DFT results

Task: estimate the HISS result for 2H-NbS<sub>2</sub> [#194] (+3% uniaxial strain along [11-20], other dimensions held).
Answer: calculated E<sub>g</sub> 0.00 eV
In experiments on unstrained NbS2 (P63/mmc), the band gap is 0 eV (a metal, no gap).

Task: estimate the GW (G₀W₀@r2SCAN) result for MgAl<sub>2</sub>S<sub>4</sub> [#166].
Answer: calculated E<sub>g</sub> 3.72 eV
As measured, MgAl2S4 (Pnma) has an optical gap of 4.33 eV (at 13 K, by optical absorption, on a single crystal).

Task: estimate the DFT-HSE06 result for Pd<sub>2</sub>Cu [#139].
Answer: calculated E<sub>g</sub> 0.00 eV

Task: estimate the DFT-r2SCAN result for ScTiNO2 [I212121] (on the lattice of YTiNO2).
Answer: calculated E<sub>g</sub> 1.79 eV

Task: estimate the DFT-HSE06 result for MgCd2Zn3Se6 [Cm].
Answer: calculated E<sub>g</sub> 2.01 eV

Task: estimate the r2SCAN+D3(BJ) result for Ca<sub>2</sub>LaC<sub>2</sub> [#166].
Answer: calculated E<sub>g</sub> 0.00 eV

Task: estimate the vdW-DF3-opt1 result for ZrGaAl<sub>2</sub> [#139] (at 20 GPa).
Answer: calculated E<sub>g</sub> 0.00 eV

Task: estimate the DFT-HSE06 result for Ag2SiSe3 [P21/c] (-1.2% uniaxial strain along [010]).
Answer: calculated E<sub>g</sub> 1.73 eV

Q: What does DFT-HSE06 give for CsZn4BiAs2 [P4/mmm] (+2% uniaxial strain along [001], other dimensions held) (remark: doubtful)?
A: The calculated E<sub>g</sub> is 0.21 eV.

Task: estimate the vdW-DF2 result for BaGa<sub>2</sub>O<sub>4</sub> [#4].
Answer: calculated E<sub>g</sub> 2.69 eV

Q: What does DFT-HSE06 give for ordered ZnS<sub>0.5</sub>Te<sub>0.5</sub> [#156] (+3% uniaxial strain along [11-20], other dimensions held)?
A: The calculated E<sub>g</sub> is 1.22 eV.
In experiments on unstrained ZnS0.5Te0.5 (alloy), the band gap is 2.36 eV.

Q: What does DFT-PBEsol give for Sr2MnO3 [Immm] (+1% uniaxial strain along [010])?
A: The calculated E<sub>g</sub> is 0.00 eV.